With GGA-PBEsol, we obtain for Cr [Im-3m] (at 4 GPa) a V/N of 11.0 Å³/atom. When Cr (Im-3m) at ambient pressure is measured, the volume is 11.99 Å³/atom (diffraction). With PET-OMAD-S (machine-learned potential), we obtain for tantalum nitride [P6<sub>3</sub>/mmc, #194] a V/N of 10.4 Å³/atom. Experimentally, it has a volume of 9.89 Å³/atom (diffraction). Calculations on AlCu [R-3m, #166] with r2SCAN meta-GGA yield a V/N of 13.3 Å³/atom. When AlCu (C2/m) is measured, the volume is 14.03 Å³/atom (diffraction). Calculations on Cu [Fm-3m] (at 1.5 GPa) with MEAM (force field) yield a V/N of 11.7 Å³/atom. As measured, Cu (Fm-3m) at ambient pressure has a volume of 11.83 Å³/atom (diffraction). Calculations on NbWRhAl [P4mm] with GGA-PBEsol yield a V/N of 15.3 Å³/atom. With GGA-PBEsol, we obtain for SrAlSiH [P3m1] a V/N of 18.4 Å³/atom. With GGA-PBEsol, we obtain for cubic zinc selenide a V/N of 22.3 Å³/atom. In the lab, it shows a volume of 22.76 Å³/atom (diffraction). With DFT-LDA, we obtain for WTa2 [P-3m1] a V/N of 16.5 Å³/atom. Calculations on antifluorite Mg2Sn [Fm-3m] (-1.5% biaxial strain in the (001) plane) with r2SCAN meta-GGA yield a V/N of 25.2 Å³/atom. Experimentally, unstrained Mg2Sn (Fm-3m) has a volume of 25.80 Å³/atom (diffraction). Calculations on ScTiN<sub>2</sub> [P4/mmm, #123] (m/n superlattice, m = 1, n = 1) with MACE-MPA-0 (machine-learned potential) yield a V/N of 10.5 Å³/atom. Calculations on ordered Cd<sub>0.5</sub>Hg<sub>0.5</sub>Se [R3m, #160] with DFT-LDA yield a V/N of 27.5 Å³/atom. Calculations on D03 LaMg<sub>3</sub> with GGA-PBEsol yield a V/N of 25.6 Å³/atom. In experiments on it, the volume is 26.16 Å³/atom (diffraction). With PET-MAD-S 1.6 (machine-learned potential), we obtain for 211 MAX phase Nb<sub>2</sub>AlC a V/N of 14.5 Å³/atom. With MACE-MPA-0 (machine-learned potential), we obtain for TiNbC<sub>2</sub> [P-3m1, #164] a V/N of 11.3 Å³/atom. Calculations on Li4BrCl3 [Pm-3m] with PET-OMAD-S (machine-learned potential) yield a V/N of 17.2 Å³/atom. With LAK, we obtain for ordered Mg<sub>0.5</sub>Cd<sub>0.5</sub>S [P-4m2, #115] a V/N of 24.5 Å³/atom. With PET-OMat-S (machine-learned potential), we obtain for HfPtSi [F-43m, #216] (under biaxial strain of +1.2% in the (001) plane) a V/N of 19.1 Å³/atom. Measurements on unstrained HfPtSi (Pnma) find a volume of 15.91 Å³/atom (diffraction). With GFN1-xTB (tight binding), we obtain for SiGe [P-6m2] (-3.6% biaxial strain in the (10-10) plane) a V/N of 22.2 Å³/atom. Calculations on GaAl<sub>2</sub>As<sub>3</sub> [P3m1, #156] with GGA-PBEsol yield a V/N of 22.9 Å³/atom. With rVV10, we obtain for B2 ScPt [Pm-3m, #221] a V/N of 18.4 Å³/atom. In the lab, ScPt (Pm-3m) shows a volume of 17.48 Å³/atom (diffraction). Calculations on B1 niobium carbide (ε_[110] = +1.2%, uniaxial) with MEAM (force field) yield a V/N of 11.9 Å³/atom. Measurements on unstrained NbC (Fm-3m) find a volume of 11.16 Å³/atom (diffraction). With PET-OMAD-S (machine-learned potential), we obtain for Heusler TiCu2In [Fm-3m] a V/N of 14.6 Å³/atom. Measurements on it find a volume of 15.05 Å³/atom (diffraction). With r2SCAN meta-GGA, we obtain for Pt2In3 [P-3m1] a V/N of 20.1 Å³/atom. Calculations on rutile SnO2 [P42/mnm] (at 6 GPa) with rigid-ion Morse (force field) yield a V/N of 11.7 Å³/atom. In the lab, SnO2 (P42/mnm) at ambient pressure shows a volume of 11.92 Å³/atom (diffraction). With GGA-PBE, we obtain for CdBeSSe [P3m1, #156] a V/N of 21.4 Å³/atom. With GGA-PBEsol, we obtain for ordered GaSb<sub>0.75</sub>P<sub>0.25</sub> [P-43m, #215] a V/N of 26.2 Å³/atom. Calculations on β-lithium aluminide [Fd-3m, #227] with optB86b-vdW yield a V/N of 16.1 Å³/atom. With GGA-PBEsol, we obtain for PbSnSeTe [R3m, #160] a V/N of 29.7 Å³/atom. Calculations on Cs2GeF6 [Fm-3m] with DFT-LDA yield a V/N of 18.1 Å³/atom. In experiments on Cs2GeF6 (Fm-3m), the volume is 20.18 Å³/atom (diffraction). Calculations on nickel disilicide [Fm-3m, #225] with GGA-PBEsol yield a V/N of 13.0 Å³/atom. Experimentally, it has a volume of 13.17 Å³/atom (diffraction). With DFT-LDA, we obtain for α-titanium a V/N of 16.1 Å³/atom. In experiments on it, the volume is 17.66 Å³/atom (diffraction). With SevenNet-0 (machine-learned potential), we obtain for zincblende indium phosphide a V/N of 26.4 Å³/atom. Experiment gives it a volume of 25.27 Å³/atom (diffraction).